Computed values

PBEsol gives Al6 Co4 Ni1 Rh1 in Imm2, orthorhombic (-0.5% [001] uniaxial strain) a net magnetic moment μ of 0.06 μB per atom.
PBEsol predicts that Co2PdPtFe8 in C2/m has a net magnetic moment μ of 2.07 μB per atom.
B3PW91 gives Br1 Gd1 S1 in P4/nmm, tetragonal a net magnetic moment μ of 2.33 μB per atom.
optB88-vdW gives Co1 Ir1 Si1 in P6₃/mmc, hexagonal (in the unit cell of CoNiSi) a net magnetic moment μ of 0.00 μB per atom.
HSE06 gives PdCo2PtIn2 in P3m1 (remark: doubtful: the cells may differ in a second way, such as a distortion that only some of them made, so their differences needn't come from the stated change) a net magnetic moment μ of 0.66 μB per atom.
BEEF-vdW gives B2 CoFe (under biaxial strain of +4.5% in the (110) plane) a net magnetic moment μ of 2.30 μB per atom. As measured, unstrained CoFe (Pm-3m) has a saturation moment per atom of 2.4 μB (nearly complete atomic order).
v2-sregTM gives Cr1 Fe5 Zn2 in I4/mmm, tetragonal (remark: doubtful) a net magnetic moment μ of 0.64 μB per atom.
PBEsol predicts that Co1 Pd1 Ti4 in P4/mmm, tetragonal has a net magnetic moment μ of 0.06 μB per atom.
HSE06 gives Au1 Fe1 Pd4 in Pmmm, orthorhombic (udud magnetic order) a net magnetic moment μ of 0.00 μB per atom.
LDA gives Pt1 S6 V1 Zr1 in P3m1, trigonal (in the unit cell of HfZrPtS₆) a net magnetic moment μ of 0.12 μB per atom.
r2SCAN predicts that Cu1 Pd1 Pt1 Ru1 in F4̄3m, cubic has a net magnetic moment μ of 0.77 μB per atom.
rSCAN gives Co1 Ge1 Mn2 in F4̄3m, cubic a net magnetic moment μ of 2.23 μB per atom. When it is measured, the saturation moment per atom is 0.7475 μB (polycrystal, 5 K, SQUID).
PBEsol predicts that Fe4 Pd3 Pt1 in I4/mmm, tetragonal (in the ferromagnetic phase) has a net magnetic moment μ of 1.61 μB per atom.
HSE06 gives USn in Pm-3m a net magnetic moment μ of 1.78 μB per atom.
rVV10 gives ordered Hf₀.₅Ti₀.₅VSeTe₃ in P1, triclinic a net magnetic moment μ of 0.23 μB per atom.
r2SCAN gives Ag3 Co4 Ni1 in R3̄m, rhombohedral (in the unit cell of Co₄NiCu₃) a net magnetic moment μ of 0.92 μB per atom.
v2-sregTM gives Fe1 Ni2 Rh1 in P4/mmm, tetragonal a net magnetic moment μ of 1.30 μB per atom.
r2SCAN predicts that Fe1 Pd3 in P6₃/mmc, hexagonal has a net magnetic moment μ of 1.06 μB per atom. Experimentally, Fe1 Pd3 (Pm-3m) has a saturation moment per atom of 1.1 μB (magnetic induction).
PBEsol+SOC gives Al1 Fe3 V2 in P4/mmm, tetragonal a net magnetic moment μ of 0.13 μB per atom.
rev-vdW-DF2 predicts that Pt1 S6 Ti1 V1 in Cm, monoclinic (in the unit cell of TiVPtSe₆) has a net magnetic moment μ of 0.11 μB per atom.
HSE06 predicts that Mn1 Ni2 Pt1 W2 in P4mm, tetragonal (under biaxial strain of +0.8% in the (100) plane) has a net magnetic moment μ of 0.00 μB per atom.
LDA predicts that H6 Li1 Mn1 Tl2 in P3̄m1, trigonal (at 6 GPa) has a net magnetic moment μ of 0.18 μB per atom.
optPBE-vdW gives Ba1 Ga1 Mn1 Pd1 in R3m, rhombohedral a net magnetic moment μ of 0.86 μB per atom.
PBEsol+SOC predicts that Co4 Rh1 in I4/m, tetragonal (at 8 GPa) has a net magnetic moment μ of 1.42 μB per atom.